First-principles data

Fe6Ga3AlV2 (Immm) by r2SCAN (remark: doubtful) -> volume 12 Å³/atom
W3Cu2 (I4/mmm, tetragonal) by PBEsol -> lowest optical phonon at the zone centre (negative if imaginary) 104.3 cm⁻¹
Cd3Hg2S4Te (Imm2, orthorhombic), biaxially strained by -3% in the (100) plane by PBEsol (remark: doubtful: it relaxed to a cell whose proportions differ from the given one's by over 8%) -> lowest optical phonon at the zone centre (negative if imaginary) 14.10 cm⁻¹
Cu6SnWSeS7 (R3m, rhombohedral) by r²SCAN+SOC -> volume 20 Å³/atom
SiSe2 (silicon diselenide) (Ibam, orthorhombic) by rVV10 (remark: doubtful: it relaxed to a cell whose proportions differ from the given one's by over 8%) -> computed band gap 1.3 eV; vs expt.: SiSe2 (phase not stated): band gap = 2.4 eV
ordered Mg0.25Cd0.75B2 (P6/mmm, hexagonal) by BEEF-vdW -> elastic constant C33 212.0 GPa, elastic constant C44 24.80 GPa, energy of mixing from MgB2 and CdB2 in the P6/mmm structure 20.69 meV/atom, Poisson's ratio (Hill average) 0.305
double perovskite MgLa2GeO6 by r²SCAN+D3(BJ) -> volume 12 Å³/atom
Heusler TiCo2Sn (Fm-3m) by r2SCAN -> density 8.504 g/cm³, mean distance to the nearest neighbour 2.623 Å, lattice constant a 6.056 Å, mean distance from the Sn site to its 8 nearest neighbours 2.623 Å; vs expt.: density = 8.49 g/cm³ (AlCu2Mn type, X-ray density), a = 6.073 Å (298 K)
Rh2O3(II)-type indium(III) oxide, uniaxial strain ∥ [010]: -1.5% by r²SCAN+D4 (remark: without LO-TO splitting) -> highest zone-center phonon frequency 628 cm-1; vs expt.: In2O3 (Ia-3): highest zone-centre phonon = 636 cm⁻¹ (at 10 K, by Raman spectroscopy, on a single crystal)
ScAsO3 (R3m) by LDA -> static dielectric constant 10
Y2Sc2AlN5 (Immm, orthorhombic) by PET-OMat-S (machine-learned potential) -> shear modulus (Hill average) 117.6 GPa, Young's modulus (Hill average) 286.9 GPa, Poisson's ratio (Hill average) 0.220, longitudinal speed of sound in a polycrystal 8.188 km/s, transverse speed of sound in a polycrystal 4.907 km/s, elastic Debye temperature 698.3 K
CdAl4As4S (R3m) by PET-OMat-S (machine-learned potential) -> formation energy -0.5 eV/atom
WPd2 (Immm, orthorhombic) by HSE06 -> transverse speed of sound in a polycrystal 2.831 km/s, elastic Debye temperature 384.6 K
La2Au (P-3m1, trigonal) by PET-OMat-S (machine-learned potential) (remark: without LO-TO splitting) -> highest zone-center phonon frequency 107 cm-1
YNi4Sn (Cmmm, orthorhombic) by PET-OMat-S (machine-learned potential) -> shear modulus (Hill average) 61.46 GPa, Young's modulus (Hill average) 159.6 GPa, Poisson's ratio (Hill average) 0.299, longitudinal speed of sound in a polycrystal 5.162 km/s, transverse speed of sound in a polycrystal 2.765 km/s, elastic Debye temperature 370.9 K
RhPt2Sn2 (P-3m1, trigonal) by SevenNet-l3i5 (machine-learned potential) -> volume 20 Å³/atom
PdB (Cmcm, orthorhombic) by PET-OMat-S (machine-learned potential) (remark: doubtful: it relaxed to a cell whose proportions differ from the given one's by over 8%; without LO-TO splitting) -> highest zone-center phonon frequency 997 cm-1
Sr2CaLaIr (P4/mmm, tetragonal) by r2SCAN -> lattice constant a 6.068 Å, lattice constant c 5.502 Å, density 4.478 g/cm³, mean distance to the nearest neighbour 3.133 Å
Ba2CrSbO6 (Fm-3m, cubic), biaxially strained by -0.75% in the (111) plane by PBE0 -> computed band gap 3.6 eV
ZrPd3 (I4/mmm, tetragonal) by r2SCAN -> resistivity from phonons at 300 K (in the basal plane) 9.841 μΩ cm, resistivity from phonons at 300 K (along c) 9.300 μΩ cm, electron-phonon coupling constant λ 0.158, electrons' mean free path at 300 K 18.40 nm
TiAg2 (P4/nmm, tetragonal) by EAM (force field) -> shear modulus (Hill average) 29.40 GPa, Young's modulus (Hill average) 80.14 GPa, elastic constant C11 149.2 GPa, elastic constant C12 53.95 GPa, elastic constant C13 88.28 GPa, elastic constant C33 118.6 GPa
NbSi3C4 (R3m) by HSE06 -> formation energy -0.1 eV/atom
FeIr2Al3 (P4/mmm) by BEEF-vdW -> volume 13 Å³/atom
Y4CNS2 (P2/m, monoclinic) by vdW-DF -> density of states within about 0.2 eV of the Fermi level 0.238 states/eV per atom
GaAlSb2 (Pmc21) by SCAN0 -> computed band gap 1.8 eV
RbCs2P (Fm-3m, cubic) by LDA -> computed band gap 0.3 eV
YRh (P63/mmc) by r2SCAN (remark: without LO-TO splitting) -> highest zone-center phonon frequency 191 cm-1
AgAl4 (I4/m, tetragonal) by SevenNet-0 (machine-learned potential) -> volume 17 Å³/atom
Cs2ZnCl4 (cesium tetrachlorozincate) (I4/mmm, tetragonal) by HSE06 -> computed smallest direct gap 5.024 eV
Ti3Mo2Cu (P4/mmm, tetragonal) by PET-OMat-S (machine-learned potential) (remark: without LO-TO splitting) -> highest zone-center phonon frequency 282 cm-1
RbCO3 (R-3c, rhombohedral) by TM -> volume 20 Å³/atom; vs expt.: RbCO3 (P21/c): volume = 15.37 Å³/atom (diffraction)
Au3AsSe4 (I-42m, tetragonal) by HSE06 -> computed band gap 0.0 eV